First-principles data

We ran r²SCAN on rock-salt SnTe (space group Fm-3m) and found that its volume is 32.1 Å³ per atom. Measurements on it find a volume of 31.45 Å³/atom (diffraction).
We ran PET-OMat-S (machine-learned potential) on PtCoO2 (space group R-3m) and found that its volume is 10.5 Å³ per atom.
We ran RPBE on TiMoN (space group No. 160) and found that its volume is 12.5 Å³ per atom.
When LaAl4 (space group No. 139) is calculated with r²SCAN, the volume is 21.2 Å³ per atom.
We ran rSCAN on Ni3OsAl4 (space group No. 229) and found that its volume is 12.2 Å³ per atom.
We ran r²SCAN on Ta2WCN2 (space group No. 187) and found that its volume is 10.8 Å³ per atom.
We ran PET-MAD-S 1.6+D3(BJ) (machine-learned potential) on GaAlN2 (space group No. 156) and found that its volume is 10.8 Å³ per atom.
We ran GFN1-xTB (tight binding) on Al2PAs (space group No. 115) (-1% equibiaxial strain in (001)) and found that its volume is 21.2 Å³ per atom.
We ran PET-MAD-S 1.6+D3(BJ) (machine-learned potential) on NaCl-type SrO and found that its volume is 17.0 Å³ per atom. In the lab, it shows a volume of 17.18 Å³/atom (diffraction).
When Heusler TiRu2Al (space group No. 225) is calculated with GGA-PBE, the volume is 14.2 Å³ per atom.
When ZnHgSeTe (space group R3m) is calculated with PET-OMAD-S (machine-learned potential), the volume is 28.3 Å³ per atom.
When C (space group No. 166) (-4.5% equibiaxial strain in (0001)) is calculated with rev-vdW-DF2, the volume is 8.0 Å³ per atom. In the lab, unstrained C (Fd-3m) shows a volume of 5.67 Å³/atom (293 K, diffraction).
We ran SevenNet-l3i5 (machine-learned potential) on Ag2CuAl (space group I-4m2) and found that its volume is 15.7 Å³ per atom.
We ran GGA-PBEsol on NaN3 (space group R-3m) (started as R-3m) and found that its volume is 14.6 Å³ per atom.
We ran r²SCAN on D022 TiAl3 and found that its volume is 15.6 Å³ per atom.
We ran PET-OMat-S (machine-learned potential) on Rb2PtC2 (space group No. 164) (+1.5% equibiaxial strain in (0001)) and found that its volume is 27.9 Å³ per atom. In the lab, unstrained Rb2PtC2 (P-3m1) shows a volume of 26.08 Å³/atom (diffraction).